{"compound": "Cu2ZnIn2S5", "space_group": "Cm", "system": "(010) surface, slab: large", "method": "r2SCAN", "adsorption energy of CO by r2SCAN [eV]": -0.70}
{"compound": "intermetallic Y12Ni6Bi", "space_group": "Im-3, No. 204", "method": "r2SCAN", "remark": "the magnetic order is undecided", "net magnetic moment [μB per atom]": 0.07}
{"compound": "chromium aluminum carbide (Cr3AlC2)", "space_group": "P6_3/mmc, No. 194", "method": "r2SCAN", "volume [Å³ per atom]": 10.9}
{"compound": "Ga(IO3)3", "space_group": "P6_3, No. 173", "method": "r2SCAN", "volume [Å³ per atom]": 14.7, "lab value": "volume 14.56 Å³/atom (290 K, diffraction)"}
{"compound": "ZnAl2Se2S2", "space_group": "C2, No. 5", "method": "r²SCAN+rVV10", "binding energy of a hydrogen-like donor [meV]": 91.2, "orbital radius of a hydrogen-like donor [Å]": 9.9, "static permittivity that screens a point charge": 7.9}
{"compound": "scandium copper oxide (Sc6Cu2O)", "space_group": "C2/m, No. 12", "method": "r2SCAN", "volume [Å³ per atom]": 18.3}
{"compound": "HfWRe", "space_group": "Imma", "method": "r2SCAN", "density [g/cm³]": 17.21, "energy above competing phases [meV/atom]": 9, "cohesive energy [eV/atom]": 7.61, "states at Fermi level [per eV per atom]": 0.54}
{"compound": "barium copper scandium oxide (Ba4Cu2Sc2O9)", "space_group": "Pmmm, No. 47", "system": "(001) surface", "method": "r2SCAN", "work function [eV]": 5.22}